DFT results

crystal  space group  case  method  average volume per atom [Å³/atom]  experiment
1T-hafnium disulphide  P-3m1  -  MACE-MPA-0+D3(BJ) (machine-learned potential)  22  -
K2TiMoO6  P4/mmm  at 10 GPa  PET-OMat-S (machine-learned potential)  12  -
L12 LaPd3  -  under biaxial strain of -1% in the (001) plane  PET-MAD-S 1.6 (machine-learned potential)  18  unstrained LaPd3 (Pm-3m): volume = 18.89 Å³/atom (diffraction)
ordered W0.5Mo0.5N  Imm2  -  DFT-PBEsol  10  -
HfTi6C7  R-3m  -  GFN1-xTB (tight binding)  10  -
PdNi  Imma  -  DFT-PBEsol  13  -
stannite-type copper manganese tin sulfide  -  -  DFT-PBE  21  -
MgZn  Pm-3m  at 5 GPa  DFT (LDA)  15  -
WAl3N4  P-6m2  -  MS2  9  -
VCoSi  Pnma  under biaxial strain of -1% in the (100) plane  CHGNet 0.3.0 (machine-learned potential)  12  unstrained VCoSi (Pnma): volume = 12.23 Å³/atom (293 K, diffraction)
TiPtS4  P2/m  -  PBE+D3(BJ)  18  -
InBP2  P-4m2  under biaxial strain of +4.5% in the (001) plane  PET-OMAD-S (machine-learned potential)  18  -
WMoN  R3m  -  AM05  12  -
SnBiInTe4  R3m  -  rev-vdW-DF2  33  -
ScCu2InO4  C2/m  under biaxial strain of +2.4% in the (100) plane  PBE+U  14  -
TiRuTe  F-43m  under biaxial strain of +1.5% in the (111) plane  DFT-PBEsol  19  -